Computed values

| Formula | Space group | Case | experiment | Theory | Remark | Result |
|---|---|---|---|---|---|---|
| double perovskite Ca2AlNbO6 | - | - | - | revPBE+D3 | - | high-frequency dielectric constant 4.56 |
| monoclinic F5 Mo1 | No. 12 | - | formation enthalpy -1387.4 kJ/mol (monoclinic, 298 K) | PBE0 | it relaxed far from the starting structure | heat of formation -2.59 eV per atom |
| zinc-blende HgSe | No. 216 | - | highest zone-centre phonon 133 cm⁻¹ (90 K, Raman scattering) | revPBE+D3 | without LO-TO splitting | highest Γ-point phonon frequency 125 cm-1 |
| orthorhombic Cl3 Hg1 Tl1 | No. 62 | - | a = 9.16, b = 4.355, c = 14.04 Å (powder X-ray diffraction, on the paper's own axes) | r2SCAN+D3 | D3 may have made this false | lattice constant a 9.060 angstrom; cell parameter along the b axis 4.314 angstrom; lattice parameter c 14.138 angstrom |
| TiOCl | Pmmn | - | volume 17.14 Å³/atom (diffraction) | RPBE | it relaxed far from the starting structure | cell volume per atom 20.6 Å3/atom |
| scheelite ZrGeO4 | - | - | - | r2SCANh | - | isotropic modulus of rigidity 102 GPa; aggregate Young's modulus 267 GPa; ν_iso 0.311; stiffness matrix element C11 435 GPa; stiffness matrix element C12 185 GPa; stiffness matrix element C13 144 GPa |
| B-type Sm2O3 | - | - | Sm2O3 (B-form, C2/m): optical gap 5.04 eV (film, 298 K, UV absorption edge) | HSE06+D3 | 4f levels left out | computed minimum direct energy gap 5.48 eV |
| rock-salt NaF | - | - | a = 4.62 Å (298 K, x-ray diffraction) | r²SCAN | - | lattice constant a 4.594 angstrom |
| Ag6Mo10O33 | P-1 | - | - | r2SCANh | - | computed bandgap 2.92 eV |
| tetragonal scheelite BiVO4 | I41/a | - | a = 5.147, c = 11.722 Å (tetragonal scheelite type) | LAK | - | lattice constant a 5.170 angstrom; lattice parameter c 11.812 angstrom |
| monoclinic In2 Li2 Se6 Si1 | No. 9 | - | - | revPBE | - | heat of formation -0.73 eV per atom |
| spinel FeCr2S4 | Fd-3m | - | formation enthalpy -488 kJ/mol (at 298 K, by galvanic cell measurements) | optB88-vdW | - | heat of formation -0.73 eV per atom |
| CsCl-type CsAu | - | - | - | vdW-DF-cx | - | heat of formation -0.29 eV per atom |
| tetragonal Ba4 Ga5 Li1 Se12 | No. 114 | on the r2SCAN+rVV10 structure | - | B3LYP | - | computed minimum direct energy gap 3.23 eV |
| CsCl-type LaAg | No. 221 | - | - | GGA-PBEsol | - | heat of formation -0.23 eV per atom |
| tetragonal Au1 Si3 Sr1 | No. 107 | - | - | HSE | - | heat of formation -0.34 eV per atom |
| Cs2AgBiBr6 double perovskite | - | - | - | B3LYP | - | heat of formation -1.28 eV per atom |
| Ti2AlC MAX phase | No. 194 | - | shear modulus 118 GPa (polycrystal, ultrasonic speeds of sound), Young's modulus 277 GPa (MAX phase), Poisson's ratio 0.19 (polycrystal, ultrasonic speeds of sound) | r2SCAN+D3 | - | isotropic modulus of rigidity 128 GPa; aggregate Young's modulus 300 GPa; ν_iso 0.172; stiffness matrix element C11 335 GPa; stiffness matrix element C12 67.9 GPa; stiffness matrix element C13 65.6 GPa |
| FeGe(OH)6 | P1 | - | FeGe(OH)6 (tetragonal stottite, P42/n): bulk modulus 78.4 GPa (single crystal, 300 K, high-pressure single-crystal X-ray diffraction) | PET-OMat, Reuss's bound at 300 K, on a structure that the potential relaxed and DFT didn't | - | B0 69 GPa |
| orthorhombic Ga1 Gd4 S9 Sb1 | No. 41 | - | - | r2SCAN+rVV10, corrected for spin-orbit coupling | - | heat of formation -1.80 eV per atom |
| enargite-type Cu3PS4 | - | on the r2SCAN structure | - | r2SCAN0 | - | computed bandgap 3.11 eV |
| SiS2-type BeCl2 | - | - | - | GGA-PBEsol | - | computed bandgap 6.31 eV |
| orthorhombic Fe7C3 | No. 62 | - | - | OFR2 | - | heat of formation 0.05 eV per atom |
| wulfenite (PbMoO4) | I41/a | - | formation enthalpy -1051.9 kJ/mol (wulfenite, 298.15 K) | DFT-LDA | - | heat of formation -2.06 eV per atom |
| rhombohedral Co3 S2 Sn2 | No. 166 | - | - | optB86b-vdW | - | vL 5.13 km/s; S-wave velocity VS 2.89 km/s; TD 384 K |
| CrOCl | Pmmn | on the r2SCAN+U+rVV10 structure | - | r2SCAN with its own U and V | - | local spin moment on Cr 2.52 μB |
| B1 RbI | - | - | shear modulus 4.99 GPa (rock salt, 295 K, Hill average of measured single-crystal constants, ultrasonic pulse), Young's modulus 13.04 GPa (NaCl structure, polycrystal, 298 K, Voigt-Reuss-Hill average of single-crystal constants, from single-crystal elastic constants), Poisson's ratio 0.303 (isotropic average of measured elastic constants), C11 25.8 GPa (295 K), C12 3.82 GPa (cubic, single crystal, 300 K) | r2SCANh | - | isotropic modulus of rigidity 5.53 GPa; aggregate Young's modulus 14.2 GPa; ν_iso 0.284; stiffness matrix element C11 27.3 GPa; stiffness matrix element C12 2.8 GPa; stiffness matrix element C13 2.8 GPa |
| Mn3O4 | I41/amd | - | - | GGA-PBE | the highest polar mode's | TO phonon frequency at Γ 553 cm-1 |
| P-phase NaNbO3 | - | - | a = 3.915 Å (perovskite, on the paper's own axes) | HSE | - | lattice constant a 5.504 angstrom; cell parameter along the b axis 5.578 angstrom; lattice parameter c 15.446 angstrom |
| BeAl6O10 | P21/c | - | BeAl6O10 (phase not stated): formation enthalpy -1344.9 kcal/mol (298 K) | vdW-DF2 | - | heat of formation -3.34 eV per atom |
| palmierite-type Ba3V2O8 | - | - | - | vdW-DF-cx | - | heat of formation -3.03 eV per atom |
| B2 TmZn | - | - | bulk modulus 70.7 GPa (300 K) | optB86b-vdW | - | B0 71 GPa |